Y2PS [P4/mmm] by LDA -> volume 20.6 Å³ per atom
B$_2$AlN$_3$ [I-4m2] by PET-MAD-S 1.6 (machine-learned potential) -> volume 7.3 Å³ per atom
PtAu [R-3m] by PBEsol -> volume 15.9 Å³ per atom
zinc-blende CdTe [F-43m] by PET-OMAD-S (machine-learned potential) -> volume 34.3 Å³ per atom [experiment: volume 34.01 Å³/atom (diffraction)]